Calculated properties

PET-OMat-S (machine-learned potential) gives Sc3BSn in Pm-3m a volume of 20.2 Å³/atom. Experiment gives it a volume of 19.10 Å³/atom (diffraction).

PBE predicts that antiperovskite Co₃InN (+1% [111] uniaxial strain) has a net magnetic moment μ of 0.58 μB/atom.

SevenNet-0 (machine-learned potential) gives a sheet of CoNbSe4 a formation energy of -0.53 eV per atom.

PBE gives AgCuO in No. 67 (+2% [001] uniaxial strain) a strain energy Es of 0.266 meV/atom and an applied uniaxial stress (σ > 0 for tension) of 0.206 GPa.

r2SCAN predicts that Ba₄TiCr₃O₁₂ in No. 65 has a maximum atom-resolved spin moment of 2.250 μ_B.

r2SCAN predicts that CsPbBrCl₂ in No. 123 (-1% equibiaxial strain in (100)) has a theoretical Eg (direct) of 2.080 eV. In the lab, unstrained CsPbBrCl2 (alloy, Pnma) shows a band gap of 2.88 eV.

PBE gives Ta4CN3 in Pm-3m a formation energy of -0.80 eV per atom.

MS2 gives Cs2SnBrClI4 in I4mm (+3% biaxial strain in the (001) plane) a theoretical band-gap energy of 1.14 eV.

PBE predicts that ordered Sc₀.₂₅Ga₀.₂₅Al₀.₅N in No. 6 has an electron band mass of 0.31 m_0.

optB88-vdW gives Cd2AsBr in P3m1 a volume of 32.6 Å³/atom.

r2SCAN predicts that Na₂MoO₄ in No. 227 (+2% (001) biaxial strain, out-of-plane dimension fixed) has a static dielectric constant of 6.6. Experiment gives unstrained Na2MoO4 (Fd-3m) a static permittivity of 4.1 (ceramic, microwave, 13.394 GHz).

PBEsol gives KBiHf₂O₆ in No. 25 (-1.5% [100] uniaxial strain) (remark: doubtful) an electron band mass of 1.22 m_0.